Computed values

crystal & space group & method & result & expt. \\
\hline
LiBiO2 & P4/nmm & r²SCAN+rVV10 & magnetic moment 0.00 μB per atom & - \\
Si(SO4)2 & R-3c, no. 167 & r²SCAN+D4 & magnetic moment 0.00 μB per atom & - \\
RaPd3 & Pnma, no. 62 & DFT-r2SCAN & magnetic moment 0.00 μB per atom & - \\
NiGa & P6/mmm, no. 191 & DFT-r2SCAN & volume 13.9 Å³ per atom & NiGa (Pm-3m): volume 12.09 Å³/atom (diffraction) \\